## monoclinic Cd1 O2 S2 Zn3 (C2), biaxial ε∥ = +3%, (001) plane
OFR2 results
calculated VBM–CBM gap: 0.8 eV

## monoclinic Ag2 O6 P1 V1 (C2/m), at p = 8 GPa
HSE06 hybrid DFT results
calculated VBM–CBM gap: 3.1 eV

## cubic Ba-Sr-Pd-Ag compound BaSrPdAg (F-43m)
MS-PBEl results
calculated VBM–CBM gap: 0.0 eV

## tetragonal Sr-Mg-Sn-Al compound SrMgSn2Al (I-4m2)
r2SCAN meta-GGA results
calculated VBM–CBM gap: 0.0 eV

## BaScAgSe3 (Cmcm)
SG4 results
calculated VBM–CBM gap: 0.7 eV

## orthorhombic TiZrB2 (titanium zirconium boride) (Amm2), lattice parameters set to TiTaB2 values
DFT-LDA results
calculated VBM–CBM gap: 0.0 eV

## orthorhombic Sr2SnO4 (strontium tin oxide) (Cmce)
SG4 results
calculated VBM–CBM gap: 2.9 eV
measured: optical gap = 4.6 eV (roughly, at an unstated temperature, by optical absorption)

## rocksalt BaTe (Fm-3m), biaxial ε∥ = -0.75%, (001) plane
RS-DDH results
calculated VBM–CBM gap: 2.5 eV

## trigonal Zr5VC6 (zirconium vanadium carbide) (P-3m1)
rVV10 results
calculated VBM–CBM gap: 0.0 eV

## hexagonal C2 Nb4 Si1 Sn1 (P-6m2), lattice parameters set to Hf4C2SiSn values
MS2 results
calculated VBM–CBM gap: 0.0 eV

## rhombohedral CaCd2Zn2Te5 (calcium cadmium zinc telluride) (R3m), +1.5% strain applied along the [0001] axis
vdW-DF-cx results
calculated VBM–CBM gap: 0.8 eV

## rhombohedral In3AlSe6 (indium aluminum selenide) (R3)
HSE12s+SOC results
calculated VBM–CBM gap: 0.6 eV

## wurtzite AlP (P63mc)
HSE06 hybrid DFT results
calculated VBM–CBM gap: 2.7 eV
measured: AlP (F-43m): band gap = 2.52 eV (0 K, indirect)

## SrGaH5 (P21)
HSE06 hybrid DFT results
calculated VBM–CBM gap: 3.9 eV

## MoN2F4 (P-1), +1.6% uniaxial strain along [100]
HSE06 hybrid DFT results
calculated VBM–CBM gap: 2.2 eV

## trigonal C6 Ge2 Hf1 Ti3 (P3m1), lattice parameters set to HfTi3Si2C6 values
B1WC results
calculated VBM–CBM gap: 1.6 eV